We ran PBEsol on Ta4Nb4CoRu (Cmmm, orthorhombic) (remark: doubtful: it relaxed to a cell whose proportions differ from the given one's by over 8%) and found that its volume is 16.4 Å^3/atom.
We ran AM05 on Ti4PdPt3Ge4 (P-43m, cubic) and found that its volume is 17.1 Å^3/atom.
We ran r²SCAN on CuAsS (P-3m1, trigonal) and found that its volume is 19.2 Å^3/atom. When CuAsS (Pnma) is measured, the volume is 19.37 Å³/atom (diffraction).
We ran HSE06 on MgZn4Se2Te3 (R3m, rhombohedral) (uniaxial strain ∥ [1-100]: +2%) and found that its volume is 27.7 Å^3/atom.